DFT results

Q: What does PBEsol give for Si_{Ni}× in CaF2-type NiSi₂ (24-atom cell)?
A: The mean outward relaxation of the nearest neighbours around the defect is 0.078 Å and the maximum host-atom displacement is 0.078 Å.

Task: estimate the revTPSS result for Inᵢ× in ordered In₀.₇₅Ga₀.₂₅P₀.₇₅Sb₀.₂₅ (#6) (32-atom cell) (remark: doubtful).
Answer: net μ_spin per cell 0.330 Bohr magnetons and maximum site-projected spin moment 0.036 Bohr magnetons

Q: What does r2SCAN give for V_{W}× (next to 4 C and 2 N) in CrW₃C₂N₂ (#42) (under -2.4% of biaxial strain in the (001) plane (on the ordered crystal's own axes), 24-atom cell)?
A: The DOS within ~0.4 eV of E_F is 0.242 states/eV per atom, the DOS spin polarization near E_F is -0.44 %, the net μ_spin per cell is 2.127 Bohr magnetons and the maximum site-projected spin moment is 1.247 Bohr magnetons.

Q: What does SevenNet-l3i5 (machine-learned potential) give for Co_{Hf}× in Co₂HfSi₂ (#139) (25-atom cell, from the pure elements)?
A: The formation energy E_f is 3.16 eV.

Q: What does PBEsol give for Pb_{Bi} (site 2 of 3) in a sheet of Bi₃SbS₆ (1 in 6)?
A: The unit-cell parameter a is 3.968 Å, the b is 6.852 Å, the thickness between the outermost atoms is 6.598 Å, the mean dopant–neighbour distance over the 6 closest atoms is 2.894 Å and the change in the in-plane area per atom is 0.155 %.

Task: estimate the PET-MAD-S 1.6 (machine-learned potential) result for the (110) surface of TiAu4 (I4/m) (9.1 Å film).
Answer: surface formation energy 1.26 J m-2

Task: estimate the LDA result for ordered AlP₀.₅As₀.₅ (#160) (remark: doubtful: it includes the strain energy of another functional's geometry).
Answer: ΔE_f -0.52 eV per atom

Task: estimate the PBE+D3(BJ) result for Tiᵢ× in alpha-TiCl₃ (#148) (32-atom cell).
Answer: DOS within ~0.4 eV of E_F 0.549 states/eV per atom, DOS spin polarization near E_F 63.74 %, net μ_spin per cell 7.999 Bohr magnetons and maximum site-projected spin moment 0.955 Bohr magnetons

Q: What does PBE+D3 give for V_{Ga}× in CuGaAl (#216) (24-atom cell)?
A: The DOS within ~0.4 eV of E_F is 0.306 states/eV per atom.

Task: estimate the PBEsol result for the (001) surface of Fe (Fm-3m) (9.1 Å film) (remark: doubtful).
Answer: DOS within ~0.2 eV of E_F 1.063 states/eV per atom, DOS spin polarization near E_F -6.56 % and maximum site-projected spin moment 2.559 Bohr magnetons

Q: What does PBE give for the (110) B2 FeRh surface (8.5 Å film)?
A: The mean nearest-neighbour (NN) spacing is 2.561 Å, the z_max − z_min of the slab's atomic positions is 6.471 Å and the minimum interatomic distance is 2.516 Å.

Experiment gives NiAl (CsCl structure (B2), Pm-3m) a work function of 4.81 eV ((110) face, photoemission low-energy cutoff).
Q: What does PBE give for the (001) surface of NiAl (P213) (4.6 Å film)?
A: The work function is 4.50 eV.